Relaxed structures from a DFT study of Ga on Ti's site in BaTiO3 (R3m)

They can include metastable forms and reference structures, such as a clean host or a free molecule. Learned potentials proposed many of the starting structures, and made any amorphous part.

A periodic cell (Ba12GaO36Ti11, charge +1), relaxed in r2SCAN with forces of up to 0.18 eV/Å left:
60
Lattice="-5.6797 6.5584 -4.6628 2.8399 8.198 4.6628 5.6797 6.5584 -4.6628" pbc="T T T"
Ba -0.004 9.833 -6.975
O -2.81 9.812 -6.871
O 2.821 9.829 -6.92
O -1.394 12.352 -6.941
O 1.402 12.374 -6.934
Ga -0.034 12.958 -5.643
Ba 5.652 6.559 -4.661
O 4.329 9.064 -4.714
Ba -2.808 11.491 -4.678
O -2.823 6.531 -4.56
O 2.847 6.536 -4.593
O -4.226 8.983 -4.585
O -1.385 9.018 -4.553
O 1.41 9.014 -4.576
Ba 2.803 11.473 -4.624
O -1.418 13.926 -4.573
O 1.398 13.95 -4.625
O 4.223 13.956 -4.593
O 2.837 16.36 -4.57
O 1.414 18.877 -4.579
O 0.016 11.414 -4.539
Ba 0.039 16.433 -4.523
Ti 5.74 9.886 -3.803
Ti 2.844 14.752 -3.587
Ti -2.99 5.012 -3.458
Ti -0.002 9.78 -3.542
O 1.371 5.753 -2.258
Ba 2.772 8.147 -2.323
Ba -2.859 8.224 -2.3
O -0.031 8.194 -2.257
O -4.146 10.731 -2.316
O 2.924 12.977 -2.265
Ba 0.003 13.114 -2.285
Ba 5.685 13.111 -2.31
O 4.27 15.572 -2.269
O -1.409 5.751 -2.244
O 5.28 8.856 -2.192
O 4.544 10.2 -2.23
O 1.514 10.63 -2.219
O -1.404 10.687 -2.225
O -2.809 13.138 -2.233
O -1.372 15.592 -2.226
O 1.426 15.551 -2.23
Ti -0.028 6.551 -1.263
Ti -2.84 11.486 -1.271
Ti 5.676 16.401 -1.273
Ti 0.019 16.369 -1.23
Ti 2.683 11.532 -1.038
O -0.012 4.979 0.045
Ba -0.027 9.835 0.02
Ba 2.851 14.748 -0.008
O 1.456 7.4 0.08
O 2.864 9.821 0.095
O -1.384 12.34 0.113
O 1.439 12.291 0.053
O 4.307 12.282 0.064
Ti 2.842 8.174 1.076
Ti 5.743 13.154 1.115
Ba 2.858 11.472 2.279
O 1.387 9.02 2.389

A periodic cell (Ba26GaO78Ti25, charge +1), relaxed in r2SCAN with forces of up to 0.11 eV/Å left:
130
Lattice="-2.8399 11.4772 -4.6628 -8.5196 -1.6396 -9.3255 -5.6797 6.5584 9.3255" pbc="T T T"
O -9.934 4.134 -11.561
O -9.98 9.119 -11.587
Ga -11.387 9.642 -10.314
O -8.532 3.343 -9.28
Ba -8.532 8.203 -9.307
O -9.982 10.691 -9.27
O -9.975 5.749 -9.211
O -11.373 8.123 -9.166
O -12.79 10.657 -9.218
O -7.153 10.676 -9.215
O -14.19 13.105 -9.22
Ti -8.481 1.703 -8.46
Ti -11.359 6.495 -8.194
Ti -8.549 11.483 -8.237
O -7.007 2.534 -6.961
Ba -8.509 4.921 -6.965
Ba -5.713 9.83 -6.966
O -9.722 2.109 -6.898
O -11.288 4.793 -6.892
O -5.668 4.934 -6.892
O -12.809 7.358 -6.86
O -9.923 7.373 -6.864
O -7.139 7.391 -6.886
Ba -11.363 9.838 -6.945
O -8.549 9.808 -6.902
O -12.763 12.318 -6.874
O -9.968 12.315 -6.87
O -9.013 0.767 -6.823
Ti -5.688 3.3 -5.933
Ti -8.528 8.201 -5.892
Ti -11.391 13.131 -5.852
Ti -11.541 3.321 -5.683
Ba -14.212 11.501 -4.653
Ba -8.531 11.472 -4.657
O -5.694 1.614 -4.562
O -9.921 4.088 -4.564
O -7.13 4.128 -4.56
O -4.239 4.139 -4.553
O -8.53 6.533 -4.551
Ba -11.368 6.575 -4.635
Ba -5.686 6.581 -4.649
O -12.76 9.044 -4.569
O -9.972 9.037 -4.553
O -7.077 9.047 -4.552
O -4.29 9.044 -4.556
O -11.365 11.461 -4.552
O -5.685 11.471 -4.58
Ba -2.867 11.457 -4.617
O -15.609 13.969 -4.554
Ba -8.488 1.688 -4.495
O -12.813 13.959 -4.544
O -9.918 13.955 -4.542
Ti -8.52 4.933 -3.562
Ti -2.856 4.941 -3.582
Ti -11.368 9.846 -3.566
Ti -5.655 9.872 -3.55
Ti -14.26 14.801 -3.531
Ba -14.21 8.226 -2.4
Ba -11.372 3.279 -2.259
Ba -5.697 3.291 -2.322
Ba -8.518 8.207 -2.326
Ba -2.858 8.222 -2.316
Ba -11.386 13.132 -2.317
Ba -5.781 13.067 -2.318
O -4.248 0.836 -2.243
O -2.86 3.245 -2.247
O -8.526 3.267 -2.196
O -12.763 5.751 -2.235
O -9.966 5.753 -2.239
O -7.086 5.756 -2.225
O -4.289 5.755 -2.21
O -11.376 8.178 -2.227
O -5.678 8.175 -2.211
O -12.819 10.696 -2.241
O -9.936 10.676 -2.23
O -7.154 10.672 -2.225
O -4.261 10.725 -2.244
O -14.233 13.132 -2.221
O -8.548 13.094 -2.224
O -12.765 15.604 -2.217
Ti -11.359 6.548 -1.257
Ti -14.221 11.505 -1.264
Ti -2.891 1.67 -1.232
Ti -5.694 6.566 -1.234
Ti -8.549 11.472 -1.24
O -1.366 2.5 -0.043
Ba -8.537 4.924 0.023
Ba -2.88 4.922 0.01
Ba -5.702 9.823 0.01
Ba -11.335 9.866 -0.007
Ba -8.568 14.737 0.036
O -4.276 2.474 0.087
O -11.36 4.909 0.097
O -5.688 4.886 0.121
O -12.773 7.348 0.092
O -9.922 7.401 0.102
O -7.131 7.391 0.111
O -4.243 7.365 0.139
O -8.528 9.821 0.1
O -12.765 12.331 0.103
O -9.974 12.318 0.103
O -7.071 12.323 0.107
O -11.376 14.748 0.109
Ti -5.706 3.279 1.1
Ti -8.542 8.202 1.092
Ti -11.381 13.115 1.097
Ti -5.667 13.094 1.089
Ba -8.523 11.489 2.339
O -7.126 4.12 2.444
O -8.545 6.539 2.448
Ba -11.367 6.571 2.361
Ba -5.725 6.564 2.353
O -7.074 9.039 2.435
O -9.941 9.053 2.433
O -5.674 11.454 2.422
O -9.92 13.973 2.434
O -7.131 13.962 2.435
O -8.524 16.396 2.441
O -4.206 4.095 2.456
Ti -8.541 4.912 3.429
Ti -5.688 9.841 3.412
Ti -8.528 14.759 3.424
O -4.261 5.726 4.739
Ba -8.555 8.218 4.659
O -7.077 5.756 4.78
O -5.689 8.157 4.778
O -7.131 10.684 4.76
O -8.531 13.115 4.764
Ti -5.81 6.614 5.852
O -7.12 7.374 7.056

A periodic cell (Ba12GaO36Ti11, charge +1), relaxed in HSE06:
60
Lattice="-5.6797 6.5584 -4.6628 2.8399 8.198 4.6628 5.6797 6.5584 -4.6628" pbc="T T T"
O -2.809 9.788 -6.853
O 2.81 9.81 -6.908
O -1.379 12.363 -6.921
O 1.426 12.367 -6.925
Ga -0.033 12.915 -5.64
O 4.335 9.068 -4.716
Ba -2.809 11.483 -4.699
O 2.852 6.518 -4.578
O -4.24 8.986 -4.565
Ba 2.806 11.467 -4.635
O -1.419 13.928 -4.554
O 1.406 13.949 -4.614
O 4.204 13.962 -4.571
O 2.832 16.337 -4.555
O 1.408 18.885 -4.564
O -2.825 6.516 -4.54
O -1.37 9.02 -4.529
O 1.39 9.019 -4.547
O 0.024 11.403 -4.516
Ba 0.045 16.445 -4.533
Ti 5.712 9.884 -3.827
Ti -0.002 9.753 -3.564
Ti 2.841 14.757 -3.625
Ti -3.006 5.024 -3.478
Ba 2.78 8.146 -2.342
Ba -2.838 8.232 -2.318
O -4.126 10.75 -2.298
Ba -0.013 13.118 -2.293
Ba 5.686 13.121 -2.333
Ba 2.825 18.027 -2.331
O -1.395 5.751 -2.239
O 1.362 5.763 -2.249
O -0.029 8.183 -2.237
O 5.241 8.939 -2.192
O 4.545 10.235 -2.243
O 1.522 10.63 -2.187
O -1.407 10.697 -2.199
O 2.929 12.944 -2.238
O -2.804 13.138 -2.223
O -1.362 15.601 -2.21
O 1.408 15.551 -2.212
O 4.278 15.579 -2.248
Ti -0.025 6.529 -1.304
Ti -2.831 11.503 -1.313
Ti 0.007 16.373 -1.26
Ti 5.68 16.403 -1.321
Ti 2.653 11.534 -1.052
O -0.006 4.98 0.046
Ba -0.031 9.827 0.003
Ba 2.853 14.744 -0.029
Ba 8.484 14.744 -0.017
O 1.483 7.41 0.096
O 2.881 9.811 0.112
O -1.374 12.346 0.135
O 1.446 12.28 0.052
O 4.331 12.29 0.097
Ti 2.85 8.172 1.04
Ti 5.736 13.15 1.064
Ba 2.851 11.472 2.268
O 1.367 9.031 2.401

A periodic cell (Ba12GaO36Ti11, charge +1), relaxed in DD-RSH-CAM with forces of up to 0.13 eV/Å left:
60
Lattice="-5.6797 6.5584 -4.6628 2.8399 8.198 4.6628 5.6797 6.5584 -4.6628" pbc="T T T"
O -2.808 9.777 -6.856
O 2.807 9.804 -6.905
O -1.379 12.353 -6.914
O 1.431 12.354 -6.917
Ga -0.031 12.897 -5.634
O 4.339 9.071 -4.726
Ba -2.809 11.483 -4.704
O 2.854 6.511 -4.573
O -4.242 8.994 -4.576
Ba 2.806 11.469 -4.632
O -1.423 13.93 -4.551
O 1.413 13.944 -4.602
O 4.198 13.964 -4.565
O 2.83 16.329 -4.553
O 1.402 18.888 -4.564
O -2.833 6.513 -4.535
O -1.366 9.022 -4.524
O 1.385 9.021 -4.538
O 0.024 11.397 -4.509
Ba 0.043 16.44 -4.545
Ti 5.709 9.888 -3.844
Ti -0.004 9.75 -3.561
Ti 2.841 14.761 -3.626
Ti -3.004 5.023 -3.479
Ba 2.787 8.146 -2.34
Ba -2.84 8.232 -2.321
O 4.56 10.234 -2.267
O -4.116 10.761 -2.295
Ba -0.015 13.121 -2.294
Ba 5.683 13.123 -2.338
Ba 2.824 18.024 -2.334
O -1.394 5.757 -2.24
O 1.357 5.769 -2.25
O -0.031 8.181 -2.237
O 5.253 8.951 -2.218
O 1.525 10.634 -2.174
O -1.411 10.7 -2.194
O 2.925 12.936 -2.221
O -2.802 13.139 -2.223
O -1.356 15.602 -2.211
O 1.404 15.553 -2.213
O 4.283 15.583 -2.243
Ti -0.027 6.527 -1.309
Ti -2.828 11.509 -1.318
Ti 0.006 16.372 -1.263
Ti 5.682 16.407 -1.322
Ti 2.641 11.539 -1.041
O -0.003 4.981 0.033
Ba -0.035 9.825 0.003
Ba 2.852 14.747 -0.031
Ba 8.486 14.741 -0.017
O 1.49 7.415 0.099
O 2.882 9.81 0.113
O 1.44 12.281 0.059
O 4.331 12.29 0.103
O -1.374 12.352 0.139
Ti 2.851 8.174 1.04
Ti 5.734 13.147 1.059
Ba 2.851 11.47 2.266
O 1.359 9.032 2.404
